compound; symmetry; system; theory; remark; result; measured
tetragonal NbP; I41md, tetragonal; at 12 GPa; r2SCAN meta-GGA; -; volume per atom 15.1 A^3/atom; -
hcp La; P63/mmc; at 8 GPa; r2SCAN+SOC; -; volume per atom 29.2 A^3/atom; La (Fm-3m) at ambient pressure: volume 37.03 Å³/atom (diffraction)
rhombohedral BaTiO3; R3m, rhombohedral; under biaxial strain of +1.5% in the (0001) plane; rigid-ion Morse (force field); doubtful; volume per atom 13.1 A^3/atom; unstrained BaTiO3 (R3m): volume 12.84 Å³/atom (diffraction)
layered LiNbO2; -; -; optB86b-vdW; -; me* 1.67 mₑ; -
Be; P63/mmc; +1.2% uniaxial strain along [0001]; optB88-vdW; -; volume per atom 8.0 A^3/atom; unstrained Be (P63/mmc): volume 8.11 Å³/atom (diffraction)
tetragonal HfSiC2; P-4m2, tetragonal; under biaxial strain of -1% in the (001) plane; rSCAN; -; volume per atom 12.9 A^3/atom; -
tetragonal TaNbMo2; P4/mmm, tetragonal; -; DFT (PBEsol); -; "ρ_calc 11.86 g/cm³; avg. NN distance rNN 2.766 angstrom; lattice constant a 3.195 angstrom; c-axis lattice parameter 6.387 angstrom; ⟨d⟩ from the Mo site to its 13 NNs 2.931 angstrom"; -
bct In; -; shear strain of +3% between the [001] and [100] directions; PW91; doubtful: the k-mesh, or the interpolation on it, may be too coarse; "direction-averaged Drude plasma frequency 10.12 eV; orientationally averaged ρλ figure of merit 7.362 10⁻¹⁶ Ω m²"; unstrained In (I4/mmm): plasma energy 10.9 eV (unrestricted Drude plus two-Lorentz fit)
wurtzite ZnS; P63mc, hexagonal; -; revPBE+D3(BJ); -; me* 0.18 mₑ; electron mass 0.28 m_e (experimental value quoted from Madelung's 1992 compilation)
trigonal BaCd2P2; P-3m1, trigonal; -; DFT (PBEsol); -; "ρ_calc 5.689 g/cm³; avg. NN distance rNN 2.756 angstrom; lattice constant a 4.375 angstrom; c-axis lattice parameter 7.470 angstrom; ⟨d⟩ from the Ba site to its 6 NNs 3.207 angstrom"; a = 4.402 Å (powder, Guinier X-ray diffraction)
orthorhombic Si2As2O; Cmc21, orthorhombic; -; DFT (PBEsol); -; "polycrystalline shear wave velocity 2.828 km s⁻¹; θD from elastic constants 341.9 K"; -
rock-salt SrTe; -; under biaxial strain of +1.2% in the (110) plane; WC; doubtful; me* 0.34 mₑ; -
hexagonal TaC; P-62m, hexagonal; -; DFT-LDA; -; calculated band-gap energy 0.00 eV; -
rhombohedral MgZnO2; R3m, rhombohedral; under biaxial strain of +0.75% in the (0001) plane; rigid-ion Morse (force field); -; minimum optical phonon frequency ω_min at the Γ point (imaginary modes negative) 116.1 cm-1; -
wurtzite CdTe; P63mc; -; DFT (PBEsol); -; "elastic constant C33 71.27 GPa; elastic constant C44 11.81 GPa; νH 0.351; speed of sound (longitudinal, polycrystalline) 3.215 km s⁻¹; polycrystalline shear wave velocity 1.540 km s⁻¹; θD from elastic constants 158.8 K"; "CdTe (F-43m): Debye temperature 162.7 K (single crystal, from elastic constants); CdTe (zincblende, F-43m): Poisson's ratio 0.41, longitudinal speed of sound 3.4 km/s (300 K), transverse speed of sound 1.7 km/s (300 K)"
hexagonal ScAuGe; P63mc, hexagonal; under biaxial strain of -4.5% in the (0001) plane; DFT (PBE); -; calculated band-gap energy 0.00 eV; -
tetragonal RuO2; P42/mnm, tetragonal; [001] axis strained uniaxially by +0.5%; DFT (PBEsol); -; "ρλ product along [001] 11.11 10⁻¹⁶ Ω m²; total energy per atom referenced to zero strain 0.301 meV atom⁻¹; uniaxial stress (+ tensile, − compressive) 2.099 GPa"; -
hexagonal ZrWSi2; P-6m2, hexagonal; -; DFT (PBEsol); without LO-TO splitting; highest Γ-point phonon frequency 458 cm-1; -
cubic NbMo; Pm-3m, cubic; -; DFT (PBEsol); -; "polycrystalline shear wave velocity 3.014 km s⁻¹; θD from elastic constants 397.4 K"; Nb0.5Mo0.5 (alloy, bcc, Im-3m): Debye temperature 380 K (calorimetric)
tetragonal LaC2; I4/mmm; -; PBEsol+SOC; -; "mean density of states in a window of roughly ±0.2 eV centred on EF 0.323 states/eV per atom; average electron speed at the Fermi level 7.491 10⁵ m/s"; -
hexagonal SiSn; P-6m2, hexagonal; under biaxial strain of +1.5% in the (0001) plane; GFN1-xTB (tight binding); -; volume per atom 27.7 A^3/atom; -
hexagonal KSnSb; P63mc, hexagonal; -; rev-vdW-DF2; -; volume per atom 37.6 A^3/atom; volume 35.89 Å³/atom (diffraction)
B1 SrO; -; under biaxial strain of -0.5% in the (111) plane; rigid-ion Morse (force field); -; volume per atom 16.9 A^3/atom; unstrained SrO (Fm-3m): volume 17.01 Å³/atom (diffraction)
Ga3BP4; P-43m; -; DFT (PBEsol); -; me* 0.28 mₑ; -
hexagonal PbTe; P-6m2, hexagonal; -; DFT (PBEsol); -; volume per atom 33.7 A^3/atom; PbTe (Fm-3m): volume 33.61 Å³/atom (298 K, diffraction)
cubic LiI; Fm-3m, cubic; -; DFT (PBEsol); -; "νH 0.228; speed of sound (longitudinal, polycrystalline) 3.147 km s⁻¹; polycrystalline shear wave velocity 1.867 km s⁻¹; θD from elastic constants 208.6 K"; Poisson's ratio 0.261 (rock salt, single crystal, 295 K, Hill average of single-crystal constants, ultrasonic pulse), longitudinal speed of sound 2.85 km/s (298 K), transverse speed of sound 1.608 km/s (isotropic speed), Debye temperature 200 K (from the low-temperature heat capacity)
cubic CdAu5; F-43m, cubic; -; PET-OMat-S (machine-learned potential); -; incompressibility 109 GPa; -
monoclinic Al2S3; Cc, monoclinic; -; HSE06@PBE; -; calculated Eg^dir 4.051 eV; Al2S3 (α, P61): band gap 4.1 eV (300 K)
trigonal Ga3N2As; P3m1, trigonal; -; DFT (PBEsol); -; "mean density of states in a window of roughly ±0.2 eV centred on EF 0.138 states/eV per atom; direction-averaged Drude plasma frequency 2.815 eV; intraband plasma energy for polarisation parallel to the basal plane 3.168 eV; unscreened plasma frequency along c 1.926 eV; orientationally averaged ρλ figure of merit 40.67 10⁻¹⁶ Ω m²; ρλ perpendicular to the c-axis 33.38 10⁻¹⁶ Ω m²"; -
cubic Rb2GeF6; -; -; optB86b-vdW; doubtful: it includes the strain energy of another functional's geometry; E_form -2.87 eV atom⁻¹; -
fcc Ir; Fm-3m, cubic; at 7.5 GPa; DFT (PBE); -; "mean density of states in a window of roughly ±0.2 eV centred on EF 0.926 states/eV per atom; average electron speed at the Fermi level 7.802 10⁵ m/s; direction-averaged Drude plasma frequency 10.57 eV; orientationally averaged ρλ figure of merit 3.702 10⁻¹⁶ Ω m²"; Ir (Fm-3m): product of resistivity and mean free path 3.8 10⁻¹⁶ Ω m² (film, 295 K, by Fuchs' model, Fuchs-Sondheimer fit of resistivity against thickness)
ScAlN2; P4/mmm; -; DFT (PBE); -; hole effective mass (harmonic mean over directions) 0.287 mₑ; -